Calculated properties

According to r²SCAN+D3(BJ), 1T-TaSe2 (uniaxial strain ∥ [1-100]: -2%) (remark: without LO-TO splitting) has a highest-frequency Γ mode without LO–TO splitting of 273 cm^-1.

At the DFT-r2SCAN level, 1T-TaTe2 [P-3m1] shows a calculated E_g of 0.00 eV. Experimentally, TaTe2 (C2/m) has a band gap of 0 eV (metallic, no gap).

At the revM06 level, Na2GeSeTe [P21/m] shows a calculated E_g of 2.72 eV.

At the DFT (LDA) level, Sc3Bi2Se [Immm] shows a DOS within ~0.2 eV of E_F of 0.415 states/eV per atom.

According to DFT-r2SCAN, monoclinic CuIn4Sb [C2/m] has a calculated E_g of 0.00 eV.

According to vdW-DF-cx, trigonal CdHgZnS3 [P3m1] has an electron effective mass m* of 0.07 mₑ.

At the DFT-PBEsol level, orthorhombic CoP shows a calculated E_g of 0.00 eV.

According to PET-OMat-S (machine-learned potential), tetragonal Ta2In [I4/mmm] (keeping the V2In lattice) has a lowest zone-centre optic mode frequency (negative when imaginary) of 174.3 cm^-1.